First-principles data

* 2H-CuGaO2 [P63/mmc], -1.5% biaxial strain in the (0001) plane, other dimensions held: HSE06+D3(BJ) theoretical lowest direct bandgap 3.676 eV; vs measured: unstrained CuGaO2 (Pna21): band gap 1.47 eV (powder, diffuse reflectance absorption edge)
* Fe2CoNiB4 [Pm, monoclinic], [001]–[010] shear strain: +1.8%: GGA-PBEsol mean distance to the closest neighbouring atom 1.941 Å, shortest center-to-vertex distance in the B coordination polyhedron 1.783 Å, distance from boron to the furthest atom in its first coordination sphere 1.831 Å
* RbLi6BiO6 [R-3m]: mBJ electron band mass 0.64 m_0
* FeSe [R-3m]: GGA-PBEsol atomic volume 16 Å³ per atom; vs measured: FeSe (P4/nmm): volume 19.68 Å³/atom (293 K, diffraction)
* NaNbS2 [P63/mmc, hexagonal], -2.25% biaxial strain parallel to (0001): rVV10 lowest Γ-point phonon frequency excluding acoustic modes (imaginary reported as negative) 55.60 cm⁻¹
* GeSSe [P3m1]: SevenNet-l3i5+D3(BJ) (machine-learned potential) GH 20.20 GPa, VRH Young's modulus 51.36 GPa, C11 113.5 GPa, C12 42.72 GPa, C13 15.93 GPa, C33 33.08 GPa
* ZrCo2 [Fd-3m, cubic]: AM05 D(E) averaged from about 0.2 eV below to about 0.2 eV above EF 1.241 states/eV per atom
* In2ScAlN4 [Pm], +1% biaxial strain in the (100) plane: GGA-PBEsol distance from aluminum to the furthest atom in its first coordination sphere 2.008 Å, perpendicular strain ε⊥ along the (100) normal -0.680 %
* Mg10AlAs [Amm2, orthorhombic], uniaxial [010] strain of +2.4%, laterally clamped: MACE-MPA-0 (machine-learned potential) strain energy 1.881 meV/atom, σ_uniaxial (tensile > 0) 1.095 GPa
* anatase-type SnO2 [I41/amd, tetragonal], uniaxially strained by +2% along [001]: GW (G₀W₀@PBE) theoretical VBM–CBM gap 3.3 eV; vs measured: unstrained SnO2 (rutile, P42/mnm): band gap 3.8 eV (powder, UV-vis-NIR diffuse reflectance)
* rock-salt InN [Fm-3m], at 3 GPa: GGA-PBEsol (remark: doubtful: the gap is so narrow that the bands may be crossed or inverted) theoretical lowest direct bandgap 1.006 eV; vs measured: InN (P63mc) at ambient pressure: band gap 0.7 eV (photoluminescence)
* WMoO6 [Fm-3m, cubic], +3% biaxial strain parallel to (001): PW91 strain energy 39.52 meV/atom, average in-plane stress (tensile positive) 14.73 GPa